Simulation summary

chalcopyrite CuBSe2 [I-42d, #122], Pd substituting for Cu (Pd_Cu), 25% Pd by DFT (r2SCAN) -> net μ_spin per cell 0.969 Bohr magnetons, largest atomic spin magnetic moment 0.417 Bohr magnetons
L12 FePd3 [Pm-3m, #221], (311) surface plane, 3.5 Å film by PBEsol+SOC -> density of electronic states g(E) within roughly 0.2 eV on either side of the Fermi level 0.895 states/eV per atom, largest atomic spin magnetic moment 3.331 Bohr magnetons, maximum absolute local orbital moment 0.116 Bohr magnetons
orthorhombic YSc2In3N6 [Pmmm, #47], S substituting for N (S_N) (next to 4 In and 2 Sc), 1 in 24 by hybrid DFT (HSE06) -> calculated largest Eg near the Fermi energy 0.961 eV, calculated energy of the lowest unoccupied state relative to the highest occupied state 0.000 eV
RhIr3 [Fmmm] by r²SCAN+SOC -> volume per atom 14 Å3/atom
orthorhombic Mg2AgPd3Zn2 [Fmmm, #69] by PET-OMat-S (machine-learned potential) -> bulk modulus B0 104 GPa
tetragonal CaPb [P4/mmm, #123], (110) surface plane, 5.0 Å film by SOGGA -> work function φ 2.7 eV
beta-MgMoO4 [C2/m] by hybrid DFT (HSE06) -> calculated largest Eg near the Fermi energy 5.392 eV, calculated energy of the lowest unoccupied state relative to the highest occupied state 5.392 eV [measured: optical gap 4.97 eV (the energy at which the edge's Urbach tails converge, from 100 to 500 K, by optical absorption, on a single crystal)]
orthorhombic YMnGe [Pnma, #62] by hybrid DFT (HSE06) -> density of electronic states g(E) within roughly 0.4 eV on either side of the Fermi level 0.514 states/eV per atom, largest atomic spin magnetic moment 4.243 Bohr magnetons
rhombohedral Eu2Ir3Pt [R-3m, #166] by mBEEF (remark: doubtful: it includes the strain energy of another functional's geometry) -> formation energy from the elements -0.6 eV per atom
tetragonal PdAu2In [I-4m2, #119], (100) surface plane, 8.2 Å film by DFT (PBEsol) -> calculated bandgap energy 0.0 eV
monoclinic MnFe2Ni2 [C2/m, #12] by DFT (r2SCAN) -> magnetic moment per atom 2.1 μ_B/atom
rhombohedral CdAl4As4Se [R3m, #160] by DFT (LDA) -> mh* (harmonic average over directions) 0.238 m_0
Mg2YPt9 [P4/mmm], Cu substituting for Mg, 1 in 4 by hybrid DFT (HSE06) -> density of electronic states g(E) within roughly 0.4 eV on either side of the Fermi level 0.636 states/eV per atom
PtCu3 [I4/mmm], Au substituting for Cu (site 2 of 2), 1 in 24 by DFT (r2SCAN) -> energy of substitution 0.4 eV
tetragonal KLiS [P4/nmm, #129], (100) surface plane, 17.1 Å film by DFT (LDA) -> electron affinity 2.0 eV
tetragonal Sr2MnS2F2 [P-4m2, #115], Fe substituting for Mn (Fe_Mn), 1 in 4 by DFT (PBEsol) -> energy of substitution 0.8 eV
Hf2TaSi2 [P4/mbm], (100) surface, 16.9 Å film by hybrid DFT (HSE06) -> work function φ 4.0 eV
TeSe2 [C2/m], sheet, 1 layer by r²SCAN+rVV10 -> electron affinity 3.8 eV
tetragonal Zr2Ge [P4/nmm, #129], (001) surface plane, 7.7 Å film by DFT (r2SCAN) -> specific surface energy 1.8 J/m2
In8P3As4Sb [R3m], neutral Cu interstitial, 48-atom cell by hybrid DFT (HSE06) -> calculated energy of the lowest unoccupied state relative to the highest occupied state 0.000 eV
Ti3Co5B2 [P4/mbm], neutral Ti vacancy (8-fold site), 40-atom cell by BLYP -> density of electronic states g(E) within roughly 0.4 eV on either side of the Fermi level 0.651 states/eV per atom
6H-SiC [P63mc, #186], F substituting for C (F_C) (site 1 of 3), 1 in 24 by r²SCAN+D3(BJ)-ATM (remark: doubtful) -> net μ_spin per cell 0.262 Bohr magnetons, largest atomic spin magnetic moment 0.008 Bohr magnetons
GaAl2BN4 [I-4], (100) surface, 8.5 Å film by r²SCAN+D3(BJ)-ATM (remark: doubtful: the gap is so narrow that the bands may be crossed or inverted) -> calculated minimum direct band gap 0.175 eV
antiperovskite Ca3SnO, P substituting for Sn (P_Sn), 1 in 8 by hybrid DFT (HSE06) (remark: doubtful) -> net μ_spin per cell 1.002 Bohr magnetons
monoclinic Ca2Pd2Au3 [C2/m, #12] by OFR2 -> density of electronic states g(E) within roughly 0.2 eV on either side of the Fermi level 0.340 states/eV per atom
monoclinic Pb4Sn3S6Se [Cm, #8], Cd substituting for Pb (Cd_Pb) (site 1 of 4), 1 in 12 by hybrid DFT (HSE06) -> calculated largest Eg near the Fermi energy 0.567 eV, calculated energy of the lowest unoccupied state relative to the highest occupied state 0.567 eV
orthorhombic WSeTe [Pmmn, #59], two-dimensional structure, 1 layer by rVV10 -> formation energy from the elements -0.1 eV per atom
rhombohedral Co6Pd [R-3m, #166] by PBEsol+DMFT -> largest paramagnetic-state d-shell local moment at long times 0.983 Bohr magnetons, largest equal-time local magnetic moment of any d shell 1.682 Bohr magnetons
cubic CdPo [F-43m, #216], (110) surface plane, 14.2 Å film by hybrid DFT (HSE06) -> ionization potential (IP) 5.3 eV
rhombohedral Mg3Y2Cu [R-3m, #166], neutral Mg antisite on the Cu site (Mg_Cu), 24-atom cell by hybrid DFT (HSE06) -> density of electronic states g(E) within roughly 0.4 eV on either side of the Fermi level 0.686 states/eV per atom
tetragonal Hf2CN [P4/nmm, #129], (100) surface plane, 6.4 Å film by hybrid DFT (HSE06) (remark: doubtful: it includes the strain energy of another functional's geometry) -> specific surface energy 3.6 J/m2
rhombohedral Ga5N2P2Sb [R3m, #160], (11-20) surface plane, 5.5 Å film by PET-MAD-S 1.6 (machine-learned potential) -> specific surface energy 0.5 J/m2